First-principles data

Within HSE06@PBE, K-site Rb in BrKO<sub>3</sub> (No. 160) (1 in 7) is found to have a calculated max. energy gap near E<sub>F</sub> of 5.061 eV and a calculated E<sub>gap</sub> (HOMO-LUMO) of 5.061 eV. AsPSnZn (No. 9) was studied in DFT (PBEsol), where its calculated max. energy gap near E<sub>F</sub> equals 0.330 eV and its calculated E<sub>gap</sub> (HOMO-LUMO) equals 0.330 eV. Within HSEsol, SSe<sub>2</sub>Zn<sub>3</sub> (No. 186) is found to have a calculated max. energy gap near E<sub>F</sub> of 2.291 eV and a calculated E<sub>gap</sub> (HOMO-LUMO) of 2.291 eV. A neutral In vacancy in cubic spinel In<sub>2</sub>O<sub>4</sub>Zn (28-atom cell) was studied in DFT (PBEsol) (remark: doubtful), where its calculated max. energy gap near E<sub>F</sub> equals 1.046 eV. Within TPSS, a neutral Si vacancy in GeSiO4 (I-4) (30-atom cell) is found to have a calculated max. energy gap near E<sub>F</sub> of 3.697 eV and a calculated E<sub>gap</sub> (HOMO-LUMO) of 3.697 eV. Within PBE+D3, SZn (No. 8) is found to have a calculated max. energy gap near E<sub>F</sub> of 1.993 eV and a calculated E<sub>gap</sub> (HOMO-LUMO) of 1.993 eV. Experimentally, SZn (phase not stated) has a band gap of 3.54 eV (bulk). Within WC, AlN<sub>2</sub>Sc (No. 8) is found to have a calculated max. energy gap near E<sub>F</sub> of 0.696 eV and a calculated E<sub>gap</sub> (HOMO-LUMO) of 0.696 eV. CuPt-ordered AlInP<sub>2</sub> was studied in DFT (PBEsol), where its calculated max. energy gap near E<sub>F</sub> equals 1.296 eV and its calculated E<sub>gap</sub> (HOMO-LUMO) equals 1.296 eV. In the lab, In0.5Al0.5P (zincblende random alloy, F-43m) shows a smallest direct gap of 2.6 eV (film, low-temperature optical absorption).